Simulation summary

r2SCAN run on trigonal BaMg2Sb2 [P-3m1, no. 164] finished: D_calc = 4.38 g/cm^3, E_hull (compound itself excluded from the hull) = -112 meV atom⁻¹, cohesion energy = 3.08 eV/atom; vs experiment: density 4.47 g/cm³ (Al2CaSi2 type, X-ray density)
LDA run on hexagonal HfOsSi [P-62m, no. 189] finished: ΔEf = -0.63 eV/atom
r2SCAN run on rhombohedral HoScS3 [R32, no. 155] finished: ΔEf = -2.26 eV/atom
r²SCAN+rVV10 run on NaCdSb [F-43m] finished: bulk modulus K = 41 GPa
r2SCAN run on tetragonal ScNbIn2 [P4/mmm, no. 123] finished: net spin moment = 0.00 μ_B/atom
r2SCAN run on Fe2As [Pbcm] finished: largest local moment = 2.81 μB, magnetisation μ0M = 0.00 T, magnitude of the spin polarisation P at the Fermi energy = 0.0 %, E(lowest non-FM order) − E(FM) = -44 meV per magnetic atom; vs experiment: Fe2As (P4/nmm): ordered moment 2.05 μB (for Fe, 290 K, Fe II site)
PBE run on gamma-ZrH finished: ΔEf = -0.43 eV/atom
r2SCAN run on tetragonal Ta3Ni4Bi2 [I4/mmm, no. 139] finished: net spin moment = 0.00 μ_B/atom
r2SCAN run on tetragonal Sr2MgReO6 [I4/m, no. 87] finished: exothermicity of the CO2 uptake reaction = 1.43 eV per molecule, CO2 mass uptake (step 1) = 15.2 %
PBE run on orthorhombic KCuSe [Pnma, no. 62] finished: volume = 33.8 A^3/atom; vs experiment: KCuSe (P63/mmc): volume 24.06 Å³/atom (diffraction)
PBE run on cubic Mg4Sb2Te [Fd-3m, no. 227] finished: volume = 31.6 A^3/atom
r2SCAN run on rhombohedral ScNiAl6 [R-3m, no. 166] finished: volume = 18.2 A^3/atom
r²SCAN+rVV10 run on C3H4OSe [P-1] finished: net spin moment = 0.00 μ_B/atom
r2SCAN run on cubic Ba2ScIrO6 [Fm-3m, no. 225] finished: decomposition energy per O2 released = 4.26 eV per molecule, first-stage gravimetric O2 release capacity = 4.4 %
r²SCAN+D4 run on rhombohedral SbI3 finished: D_calc = 4.93 g/cm^3; vs experiment: density 4.848 g/cm³ (trigonal, 297 K)
r²SCAN+U run on rhombohedral FeF3 [R32, no. 155] finished: largest local moment = 4.07 μB, magnetisation μ0M = 0.20 T, E(lowest non-FM order) − E(FM) = -131 meV per magnetic atom; vs experiment: FeF3 (R-3c): saturation magnetisation 0.00402 T (300 K, weak ferromagnetic moment); FeF3 (pyrochlore, Fd-3m): ordered moment 3.32 μB (for Fe, neutron diffraction)
r2SCAN run on Heusler Ni2HfAl [Fm-3m, no. 225] finished: volume = 13.8 A^3/atom
PBE run on rhombohedral Na3BiS3 [R3c, no. 161] finished: volume = 23.5 A^3/atom
r2SCAN run on monoclinic Ag3NbO4 [P2/c, no. 13] finished: D_calc = 6.58 g/cm^3, cohesion energy = 4.63 eV/atom
HSE06 run on monoclinic BiSb(BO3)2 [Pc, no. 7] finished: theoretical energy band gap = 4.83 eV
DD-r²SCANH with spin-orbit coupling run on monoclinic Si3O4BrCl3 [C2, no. 5] finished: smallest vertical gap relative to the band gap Eg, both from DD-r2SCANH = 0.00 eV
PBE run on orthorhombic ScHf2B2O [Cmmm, no. 65] finished: bulk modulus K = 187 GPa
r²SCAN+D4 run on orthorhombic GeF2 [P212121, no. 19] finished: theoretical energy band gap = 4.49 eV
r2SCAN run on cubic Ca2OsH6 [Fm-3m, no. 225] finished: decomposition energy per H2 released = 2.12 eV per molecule, first-stage gravimetric H2 release capacity = 2.19 %
r2SCAN run on CaZrSiO5 [P-1] finished: bulk modulus K = 116 GPa
r²SCAN+rVV10 run on monoclinic K2HgBr4 [P21/m, no. 11] finished: ΔEf = -1.35 eV/atom; vs experiment: K2HgBr4 (phase not stated): formation enthalpy -963.6 kJ/mol
r2SCAN run on NaCoF3 [Cmcm] finished: ΔEf = -2.54 eV/atom
HSE06 run on orthorhombic BaTbCuS3 [Cmcm, no. 63] (remark: 4f levels left out) finished: theoretical energy band gap = 2.04 eV
a Pourbaix diagram (r²SCAN+rVV10, with tabulated energies of ions and oxides) run on rhombohedral TlBiSe2 [R-3m, no. 166] finished: worst-case fractional loss of atoms except O and H by dissolution or volatilisation at pH 7 for potentials from −0.7 to 0.7 V = 75 %, Pilling–Bedworth ratio for the O-containing solids formed at the material's least stable point from −0.7 to 0.7 V at pH 7 = 0.0, max. ΔG_pbx (pH 7, −0.7 to 0.7 V) = 0.54 eV/atom
r2SCAN run on tetragonal La4O5Te [I-4, no. 82] finished: ΔEf = -3.43 eV/atom
r2SCAN run on tetragonal Sr3Mo2O5I2 [I4/mmm, no. 139] finished: D_calc = 5.52 g/cm^3, E_hull (compound itself excluded from the hull) = 155 meV atom⁻¹, cohesion energy = 5.02 eV/atom
HSE06 run on BaZnOTe [P63mc] finished: net spin moment = 0.00 μ_B/atom